{"compound": "HfPt2Au", "space_group": "I4/mmm, tetragonal", "system": "+1% biaxial strain parallel to (001)", "method": "r2SCAN+D3(BJ)-ATM", "cell volume per atom [Å³ per atom]": 16.7}
{"compound": "Ga7NP6", "space_group": "I-4m2, tetragonal", "method": "hybrid DFT (HSE06)", "cell volume per atom [Å³ per atom]": 18.9}
{"compound": "ordered In0.25Ga0.25Al0.5N", "space_group": "R-3m, rhombohedral", "system": "at 5 GPa", "method": "DFT (r2SCAN)", "cell volume per atom [Å³ per atom]": 9.4}
{"compound": "Sc2GaN3", "space_group": "P-3m1, trigonal", "system": "+0.5% biaxial strain parallel to (0001)", "method": "DFT (r2SCAN)", "cell volume per atom [Å³ per atom]": 10.9}
{"compound": "AgIn4AlSe8", "space_group": "P-42m, tetragonal", "method": "DFT (PBEsol)", "cell volume per atom [Å³ per atom]": 27.3}
{"compound": "VCoSi", "space_group": "F-43m, cubic", "method": "hybrid DFT (HSE06)", "cell volume per atom [Å³ per atom]": 12.8, "lab value": "VCoSi (Pnma): volume = 12.23 Å³/atom (293 K, diffraction)"}
{"compound": "TaNbCu3Al3", "space_group": "P4mm, tetragonal", "system": "+3% biaxial strain parallel to (001)", "method": "DFT (r2SCAN)", "cell volume per atom [Å³ per atom]": 15.0}
{"compound": "RuPt2Ag", "space_group": "P4/mmm, tetragonal", "method": "PET-OMAD-S (machine-learned potential)", "cell volume per atom [Å³ per atom]": 14.9}
{"compound": "ordered Cd0.75Hg0.25S", "space_group": "P3m1, trigonal", "method": "DFT (PBEsol)", "cell volume per atom [Å³ per atom]": 24.9}
{"compound": "TaZrMo2P4", "space_group": "Pmm2, orthorhombic", "method": "PET-OMAD-S (machine-learned potential)", "cell volume per atom [Å³ per atom]": 15.4}
{"compound": "RuNiIr", "space_group": "I4mm, tetragonal", "method": "SevenNet-0 (machine-learned potential)", "cell volume per atom [Å³ per atom]": 13.1}
{"compound": "Zr3Ti3Sn2Si", "space_group": "P-62m", "method": "WC", "cell volume per atom [Å³ per atom]": 19.4}